* Co4Al4SiGe (C2/m, monoclinic): HSE06 hybrid DFT calculated bandgap energy 0.00 eV
* CoNi3Cu2In2 (Fmmm): r2SCAN meta-GGA calculated bandgap energy 0.00 eV
* AgCu2InSe4 (I-42m): HSE06 hybrid DFT calculated bandgap energy 0.00 eV
* Mo2IrNi (P4/mmm, tetragonal): r2SCAN meta-GGA calculated bandgap energy 0.00 eV
* dihafnium sulfide (P6_3/mmc, hexagonal): HSE06 hybrid DFT calculated bandgap energy 0.00 eV
* NbGa3 (I4/mmm, tetragonal), uniaxially strained by +1.6% along [001], zero transverse strain: HSE06 hybrid DFT calculated bandgap energy 0.00 eV
* χ-WCo3, +1.5% (10-10) biaxial strain: HSE06 hybrid DFT calculated bandgap energy 0.00 eV
* VSiO2 (R-3m, rhombohedral): HSE06 hybrid DFT calculated bandgap energy 0.00 eV
* MgRh2In (Fm-3m, cubic): DFT (PBEsol) calculated bandgap energy 0.00 eV
* MAX-phase V2CGe, at p = 6 GPa: WC calculated bandgap energy 0.00 eV [observed: V2CGe (MAX phase, P63/mmc) at ambient pressure: band gap = 0 eV (a metal, no gap)]
* La4Pd2Zn3Ag3 (Fmm2, orthorhombic): SCAN+rVV10 calculated bandgap energy 0.00 eV
* silica (R32, rhombohedral): HSE06 hybrid DFT calculated bandgap energy 7.47 eV [observed: SiO2 (amorphous, fused silica): band gap = 9.0 eV (298 K)]
* ordered In0.5Ga0.5P (Cmmm, orthorhombic), at p = 6 GPa: HSE06 hybrid DFT calculated bandgap energy 1.86 eV [observed: In0.5Ga0.5P (phase not stated) at ambient pressure: band gap = 1.8 eV]
* MgSc2Pd3 (P4/mmm), at 2.5 GPa: HSE06 hybrid DFT calculated bandgap energy 0.00 eV
* CaO2 (Immm), at 2.5 GPa: WC calculated bandgap energy 1.88 eV
* SrHg2Al2 (I4/mmm, tetragonal): HSE06 hybrid DFT calculated bandgap energy 0.00 eV
* Cs2Rb2Au2AsP (Pm, monoclinic): DSH calculated bandgap energy 2.08 eV
* B2PSb (C2/m, monoclinic): HSE12s calculated bandgap energy 0.00 eV
* SrIrZn2 (R3m), -4.5% biaxial strain in the (0001) plane: HSE12s calculated bandgap energy 0.00 eV
* GaAl2N3 (P6_3mc, hexagonal), at p = 8 GPa: HSE06 hybrid DFT calculated bandgap energy 4.88 eV [observed: GaAl2N3 (alloy, P63mc): band gap = 4.87 eV (film, optical transmittance and reflectance)]
* 2H-molybdenum ditelluride (P6_3/mmc, hexagonal), uniaxially strained by +2.25% along [1-100], zero transverse strain: DFT-LDA calculated bandgap energy 0.65 eV [observed: unstrained MoTe2 (2H, P63/mmc): band gap = 0.88 eV (300 K, infrared measurement at ambient conditions)]
* MoVIr2 (P4/mmm, tetragonal), at the lattice parameters of NbVIr2: HSE06 hybrid DFT calculated bandgap energy 0.00 eV
* Mg3Cd3Se2Te4 (P3m1, trigonal): DD-RSH-CAM calculated bandgap energy 2.15 eV
* ordered ZnSe0.5Te0.5 (P-4m2, tetragonal), uniaxially strained by +1.5% along [001], zero transverse strain: r2SCAN meta-GGA calculated bandgap energy 1.41 eV [observed: unstrained ZnSe0.5Te0.5 (alloy, F-43m): band gap = 2.3 eV]